DFT results

| Compound | Symmetry | System | lab value | Method | Remark | Net moment [μB per atom] |
|---|---|---|---|---|---|---|
| orthorhombic Co2I2OSe | Pmm2 | - | - | rev-vdW-DF2 | - | 0.29 |
| rhombohedral CrLa2NiO6 | R-3 | - | - | DFT-PBEsol | - | 0.40 |
| α-Co | P63/mmc | at 10 gigapascals | Co (P63/mmc) at ambient pressure: saturation moment per atom 1.71 μB (298 K) | DFT-r2SCAN | - | 1.70 |
| hexagonal CoK3Na3O4 | P63mc | - | - | DFT-r2SCAN | - | 0.27 |
| hexagonal CuMoN2 | P63/mmc | - | - | DFT-PBE | - | 0.14 |
| tetragonal Co6FeMn | P4/mmm | - | - | DFT-PBEsol | doubtful | 1.47 |
| tetragonal AlCuNi6 | P4/mmm | - | - | DFT-r2SCAN | - | 0.34 |
| tetragonal Fe2TiV | P4/mmm | - | - | DFT (LDA) | - | 0.12 |
| tetragonal AlCo2Ti | P4/mmm | - | AlCo2Ti (L2_1, Fm-3m): saturation moment per atom 0.175 μB | DFT-PBE | - | 0.26 |
| orthorhombic CoCu3Pt3 | Imm2 | +2.25% biaxial strain parallel to (001), zero out-of-plane strain | - | DFT-PBEsol | - | 0.32 |
| orthorhombic BaO3Ru | Imma | using the SrRuO3 cell parameters | unstrained BaO3Ru (3C cubic perovskite, Pm-3m): saturation moment per atom 0.16 μB | HSEsol | - | 0.43 |
| cubic F3HgNi | Pm-3m | ferromagnetic order | - | DFT-PBEsol | - | 0.41 |
| monoclinic Cr3MnS4 | P2/m | - | - | DFT-r2SCAN | not the ground state | 1.61 |
| tetragonal Ni4Sb2Sc | P42/mnm | - | - | DFT-PBE | - | 0.00 |
| hexagonal AuMnP | P-62m | using the CuMnP cell parameters | - | DFT-PBE | - | 0.47 |
| tetragonal EuNb2O7Rb2 | I4/mmm | - | - | PBE+U | - | 0.00 |